Simulation summary

## Sr<sub>2</sub>EuSnS<sub>4</sub> in P4/mmm, #123
r2SCAN meta-GGA results
V/N: 26 Å³ per atom

## RbSnI<sub>3</sub> in P2<sub>1</sub>3, #198
r²SCAN+rVV10 results
V/N: 50 Å³ per atom
measured: RbSnI3 (Pnma): volume 41.84 Å³/atom (diffraction)

## GaAlTe<sub>3</sub> in Cc, #9
r²SCAN+rVV10 results
V/N: 32 Å³ per atom

## Sc2TaReC4 in Immm
DFT (PBE) results
V/N: 11 Å³ per atom

## Sc<sub>6</sub>Tl<sub>2</sub>B in P-3m1, #164
r2SCAN meta-GGA results
V/N: 22 Å³ per atom

## ZnCoS<sub>2</sub> in P3m1, #156
r²SCAN+rVV10 results
V/N: 19 Å³ per atom

## KAsF<sub>4</sub> in P2<sub>1</sub>, #4
r2SCAN meta-GGA results
V/N: 17 Å³ per atom

## NaCoSe in Pmma, #51
r2SCAN meta-GGA results
V/N: 18 Å³ per atom

## La<sub>3</sub>MnSb<sub>2</sub>O<sub>3</sub> in P4/nmm, #129
r2SCAN meta-GGA results
V/N: 22 Å³ per atom

## Na<sub>3</sub>Fe<sub>2</sub>S<sub>4</sub> in Cm, #8
r²SCAN+rVV10 results
V/N: 22 Å³ per atom
measured: Na3Fe2S4 (Pnma): volume 21.00 Å³/atom (diffraction)

## PtXeF<sub>8</sub> in P-1, #2
r²SCAN+D4 results
V/N: 15 Å³ per atom

## B2 LaZn
r2SCAN meta-GGA results
V/N: 26 Å³ per atom
measured: volume 26.37 Å³/atom (diffraction)

## NaBaInAs<sub>2</sub> in I-4m2, #119
r²SCAN+rVV10 results
V/N: 27 Å³ per atom

## Cs<sub>2</sub>PbSeBr<sub>6</sub> in I4/m, #87
r²SCAN+rVV10 results
V/N: 38 Å³ per atom

## Rb3AuC4 in I4/mmm
r2SCAN meta-GGA results
V/N: 30 Å³ per atom

## Bi<sub>2</sub>Hf<sub>5</sub>S<sub>13</sub> in C2/m, #12
r²SCAN+rVV10 results
V/N: 24 Å³ per atom

## Ba<sub>2</sub>CuNbO<sub>6</sub> in I4/mmm, #139, no spin
r2SCAN meta-GGA results
V/N: 14 Å³ per atom

## YCoRu3B4 in P21/m
r2SCAN meta-GGA results
V/N: 11 Å³ per atom

## BaBOF<sub>3</sub> in P2<sub>1</sub>, #4
DFT (PBE) results
V/N: 16 Å³ per atom
measured: BaBOF3 (Pnma): volume 14.17 Å³/atom (diffraction)

## Cs<sub>2</sub>AlTaO<sub>5</sub> in P4/nmm, #129
r2SCAN meta-GGA results
V/N: 18 Å³ per atom

## NaUN2 in R-3m
r2SCAN meta-GGA results
V/N: 15 Å³ per atom

## NpPt<sub>15</sub>Al<sub>4</sub> in Cmmm, #65
r2SCAN meta-GGA results
V/N: 15 Å³ per atom

## MnGeP<sub>2</sub> in I-42d, #122
HSE06 hybrid DFT results
V/N: 21 Å³ per atom

## Ni8Zn2Ga3Ge3 in R3
DFT (PBE) results
V/N: 13 Å³ per atom